Calculated properties

Compound & Symmetry & Case & Theory & Remark & Calculated direct band gap [eV] & experimental value \\
\hline
ZrTiO4 & F-43m & - & AM05 & - & 3.959 & ZrTiO4 (alloy, Pbcn): band gap = 3.65 eV (diffuse reflectance at room temperature) \\
YInN2 & R-3m & - & r2SCAN meta-GGA & - & 2.201 & - \\
LiNaClBr & R3m & +3% equibiaxial strain in (0001), other strain components zero & LDA (VWN) & - & 4.049 & - \\
InGa2AlSb4 & R3m & - & HSE06 hybrid DFT & - & 0.584 & - \\
pyrochlore yttrium hafnate & - & - & HSE06 hybrid DFT & - & 4.673 & - \\
SnGe2Si7 & R3m & under biaxial strain of +1.5% in the (0001) plane & GGA-PBE & - & 0.165 & - \\
InGaP2 & P3m1 & +3% [11-20] uniaxial strain, lateral dimensions fixed & HSE06@PBE & - & 1.211 & unstrained InGaP2 (alloy, F-43m): band gap = 1.9 eV (295 K) \\
cubic zirconium(IV) oxide & - & - & GGA-PBEsol & - & 3.693 & ZrO2 (monoclinic, P21/c): smallest direct gap = 5.3 eV (electron energy loss spectroscopy) \\
SnSi3Ge4 & P-4m2 & uniaxial [001] strain of +0.8% & GGA-PBEsol & - & 0.274 & - \\
BST 50/50 & P4/mmm & - & LAK & - & 2.549 & BaSrTi2O6 (alloy, Pm-3m): smallest direct gap = 3.96 eV (film, optical transmittance) \\
alpha-trimagnesium diantimonide & - & -2.25% equibiaxial strain in (0001), other strain components zero & HSEsol & - & 2.000 & - \\
bismuth sulphide & - & 2D sheet, biaxially strained in plane by -2% & GGA-PBEsol & - & 1.491 & - \\
CSi11 & R3 & - & GFN1-xTB (tight binding) & - & 0.546 & - \\
Na2GeS3 & Cmc21 & at the lattice parameters of Ag2GeS3 & DFT-LDA & - & 2.155 & - \\
rhombohedral LaGaO3 & R-3c & - & HSE06 hybrid DFT & - & 5.191 & LaGaO3 (orthorhombic perovskite, Pnma): band gap = 4.4 eV \\
LaYTa2O8 & P2 & under biaxial strain of +1.6% in the (001) plane & GGA-PBE & - & 4.151 & - \\
InGaY2N4 & P-42m & - & HSE06 hybrid DFT & - & 1.599 & - \\
carbon dioxide & Fd-3m & - & revPBE & - & 3.716 & - \\
MgCdZn2O4 & P3m1 & under an applied pressure of 8 GPa & DFT-LDA & - & 0.590 & - \\
MgCd4ZnS6 & P3m1 & - & HSE06@PBE & - & 2.325 & - \\
Ge3Si & Cm & +2.25% shear strain between [001] and [010] & GGA-PBE & doubtful: the gap is so narrow that the bands may be crossed or inverted & 0.232 & - \\
TlPbClI2 & P4/mmm & at 3 GPa & GGA-PBEsol & - & 0.549 & - \\
KBiTe2 & R-3m & - & PBEsol0 & - & 2.332 & - \\
SnZrSe4 & I-4 & - & r2SCAN meta-GGA & - & 1.419 & - \\
hafnium zirconate & P-4m2 & - & RPBE & - & 4.474 & - \\
Li2NbBiO6 & R3 & - & WC & - & 1.646 & - \\
Na2PtH6 & Fm-3m & under biaxial strain of +2% in the (001) plane & HSE06@PBE & - & 5.253 & - \\
Al2O3 & R3m & - & DFT-LDA & - & 4.181 & Al2O3 (α, R-3c): band gap = 8.8 eV (direct) \\
Sn2Ge2SSe3 & Pm & under biaxial strain of -1.5% in the (001) plane & revPBE & - & 0.696 & - \\
rutile germanium(IV) oxide & P42/mnm & under an applied pressure of 12 GPa & DFT-LDA & - & 2.086 & GeO2 (rutile, P42/mnm) at ambient pressure: band gap = 4.68 eV (10 K, optical absorption) \\
In2AlP2As & P3m1 & - & GGA-PBE & - & 0.818 & - \\
Ge3Si3N8 & Pm & under biaxial strain of -0.8% in the (001) plane & HSE06@PBE & - & 5.027 & - \\